Calculations on ordered In0.5Ga0.5N (#166) (at p = 16 GPa) with MACE-MPA-0 (machine-learned potential) yield a volume of 10.5 Å^3/atom.

Calculations on Sn2GeSeTe2 (P-3m1) (-0.8% biaxial strain in the (0001) plane) with PBEsol yield a half-trace of the in-plane stress tensor (compression negative) of -0.567 GPa.

Calculations on GaAl3N4 (P3m1) (+0.8% uniaxial strain along [0001]) with PET-MAD-S 1.6+D3(BJ) (machine-learned potential) yield a volume of 10.6 Å^3/atom.

Measurements on Ga2Te5 (I4/m) find a smallest direct gap of 1.36 eV (film, optical absorption corrected for scattering). Calculations on Ga2Te5 (#87) with LAK yield a calculated energy gap of 1.48 eV.

In the lab, Au (Fm-3m) shows a volume of 16.88 Å³/atom (293 K, diffraction). With PBEsol, we obtain for Au a volume of 17.3 Å^3/atom.

With r2SCAN, we obtain for MoPtS4 (#12) a calculated energy gap of 0.00 eV.

With MACE-MPA-0 (machine-learned potential), we obtain for FeNi7 (#225) a polycrystalline longitudinal elastic wave velocity vl of 6.179 km s⁻¹, a speed of sound (shear waves, polycrystal) of 3.313 km s⁻¹ and a Debye temperature ΘD from the average sound velocity of 494.9 K.

In the lab, InSb (F-43m) shows a highest zone-centre phonon of 184.8 cm⁻¹. Calculations on wurtzite InSb (#186) with PBE+D3 (remark: without LO-TO splitting) yield a highest Γ-point phonon frequency of 174 1/cm.